Simulation summary

Formula, Space group, System, Method, Remark, Result, lab value
Pt2NiAl4, R-3m, -, SevenNet-0 (machine-learned potential), -, bulk modulus 132 GPa, -
NbVSb4, Cm, "W substituting for Nb, 1 in 6", r²SCAN, -, "a-axis length 10.14 Å; unit-cell edge length b 3.647 Å; c 8.207 Å; ⟨dNN⟩ (dopant site, 9-fold coordination) 2.889 Å; ΔV/V (per-atom volumes) -0.568 %", -
monoclinic zirconium dioxide, "P21/c, No. 14", -, HSE06@PBE, -, calculated electronic band gap 5.56 eV, band gap = 5.5 eV
Co2PdNi2, "R3m, No. 160", "Li_{Pd} defect, 25% Li", PBEsol, -, "a-axis length 2.501 Å; c 30.84 Å; ⟨dNN⟩ (dopant site, 12-fold coordination) 2.563 Å; ΔV/V (per-atom volumes) -2.352 %", -
TeSeF, P-1, "Bi substituting for Se, 1 in 12", rVV10, -, "a-axis length 3.803 Å; unit-cell edge length b 6.091 Å; c 6.912 Å; ⟨dNN⟩ (dopant site, 2-fold coordination) 2.432 Å; ΔV/V (per-atom volumes) 2.031 %", -
Y2ZrRh3, "P-3m1, No. 164", -, r²SCAN, -, electronic DOS in a window of about ±0.2 eV centered on the Fermi energy 0.604 states/eV per atom, -
Ti4AuSbN2, P-6m2, "Pb substituting for Sb, 1 in 4", r²SCAN, -, ΔE_sub 0.41 eV, -
Nb2VAu2, "I4/mmm, No. 139", "neutral Nb_{V} defect, 25-atom cell, from the pure elements", r2SCAN+SOC, doubtful: it includes the strain energy of another functional's geometry, formation energy -0.13 eV, -
Zr2Cu3Al, "Fmmm, No. 69", -, r2SCAN-L, -, electronic DOS in a window of about ±0.4 eV centered on the Fermi energy 0.603 states/eV per atom, -
Hf2Pt3S7Se3, -, sheet, HSE06, doubtful, ionization potential 6.01 eV, -
Ta2IrAl3, "P63/mmc, No. 194", "(10-10) surface, 4.4 Å film", HSE06, -, electronic DOS in a window of about ±0.2 eV centered on the Fermi energy 0.566 states/eV per atom, -
ordered YCuGe0.5Sn0.5, "P3m1, No. 156", "neutral V_{Y} defect (site 1 of 2), 24-atom cell", LDA, -, electronic DOS in a window of about ±0.4 eV centered on the Fermi energy 0.395 states/eV per atom, -
LaYAl2, "Fm-3m, No. 225", "Pb_{Al} defect, 1 in 16", BEEF-vdW, -, electronic DOS in a window of about ±0.4 eV centered on the Fermi energy 0.513 states/eV per atom, -
Pb4Sn3S5Se2, "Cm, No. 8", -, LDA, -, calculated HOMO-LUMO gap 0.018 eV, -
Cs2MoOBr5, "I4mm, No. 107", "(100) surface, 3.7 Å film", PBEsol, -, EA 4.50 eV, -
PdNiCu2, "R-3m, No. 166", "(10-10) surface, 5.2 Å film", HISS, -, total magnetic moment per atom 0.27 μ_B/atom, -
Na2Ga2GeS6, "Fdd2, No. 43", "neutral V_{Ga} defect, 44-atom cell", LDA, -, total spin moment ms of the cell 1 μ_B; maximum atom-resolved spin moment 0.514 μ_B, -
Ti5TaN6, C2/m, "(010) surface, 13.5 Å film", vdW-DF-cx, doubtful: it includes the strain energy of another functional's geometry, γ_surf 3.14 J m-2, -
Sc2ZrN3, P-3m1, -, PET-MAD-S 1.6 (machine-learned potential), -, volume per atom 11.6 A^3/atom, -
LiCuAlGaSe4, "I-4, No. 82", -, SCAN+rVV10, -, effective mass of electrons 0.19 m_e, -
Al2SiO5, "Pnnm, No. 58", "In_{Al} defect (6-fold site), 1 in 8", AM05, doubtful: it includes the strain energy of another functional's geometry, ΔE_sub 4.26 eV, -
Pt3Cu4Sn, "P-1, No. 2", -, SevenNet-l3i5 (machine-learned potential), -, volume per atom 14.5 A^3/atom, -
B2 thorium monoantimonide, -, -, r²SCAN, -, electronic DOS in a window of about ±0.2 eV centered on the Fermi energy 0.921 states/eV per atom; average electron speed at the Fermi level 4.312 10⁵ m/s, -
211 MAX phase vanadium aluminum carbide, -, "Cr_{V} defect, 1 in 16", PBEsol, -, ΔE_sub 0.69 eV, -